formula & symmetry & system & method & remark & result & experimental value \\
\hline
Ni6GeSi2 & P-62m & - & HISS & doubtful: it relaxed to a cell whose proportions differ from the given one's by over 8% & volume per atom 11 A^3/atom & - \\
Ba2Bi2S5 & C2/m & - & DFT-PBEsol & - & formation energy from the elements -1.2 eV/atom & - \\
IrRhPt10 & I4/mmm & at 3 GPa & DFT-HSE06 & - & theoretical band gap 0.0 eV & - \\
MgTa2C & R3m & - & DFT-HSE06 & - & theoretical band gap 0.0 eV & - \\
CaCdGe & P4/nmm & on the lattice of CaMgGe & DFT-HSE06 & - & min. optical phonon freq. at Γ (imag. as negative) 80.54 cm^-1 & - \\
PtPd3 & I4/mmm & - & DFT-HSE06 & - & theoretical band gap 0.0 eV & - \\
Hg3PtSn8 & Pm-3m & - & DFT-HSE06 & - & volume per atom 27 A^3/atom & - \\
LaPt3P & P4mm & - & PET-MAD-S 1.6 (machine-learned potential) & - & elastic stiffness c44 61.29 GPa; VRH Poisson's ratio 0.356; aggregate compressional wave velocity VP 3.892 km s⁻¹; aggregate shear-wave velocity VS 1.839 km s⁻¹; elastic-constant Debye temperature TD 233.1 K & LaPt3P (tetragonal antiperovskite, P4/nmm): Debye temperature 218 K (ceramic, calorimetric, specific heat) \\
SrYPtGa & Amm2 & - & DFT-PBEsol & - & average DOS within approximately ±0.2 eV of the Fermi level 0.705 states/eV per atom; average band velocity magnitude at EF 3.241 10⁵ m/s; G_Hill 21.51 GPa; Young's modulus E in the Hill approximation 56.94 GPa; free-carrier plasma energy averaged over all directions 3.044 eV; directionally averaged resistivity–mean free path product 21.33 10⁻¹⁶ Ω m² & - \\
Ba2Ag5LaSe5S & Cm & - & BEEF-vdW & - & volume per atom 27 A^3/atom & - \\
KNaCdO2 & C2/m & - & MVS & - & CBM effective mass 0.35 m_e & - \\
V2AlC & R-3m & - & DFT-r2SCAN & - & formation energy from the elements -0.5 eV/atom & V2AlC (P63/mmc): formation enthalpy -188 kJ/mol, or -0.488 eV per atom (give or take 0.037, at 298 K, from a reaction's equilibrium temperature) \\
AgCuTlInS4 & I-4 & - & PET-OMat-S (machine-learned potential) & - & bulk modulus 54 GPa & - \\
Ba3TiSe5 & I4/mcm & on the lattice of Ba3SiSe5 & M06-2X & - & theoretical band gap 3.9 eV & - \\
YLuV2Se8 & I-4 & -0.75% biaxial strain in the (001) plane & TM & - & volume per atom 24 A^3/atom & - \\
PbFeO3 & Pm-3m & - & HSE12 & without LO-TO splitting & maximum zone-center phonon frequency (no LO-TO splitting) 479 cm^-1 & - \\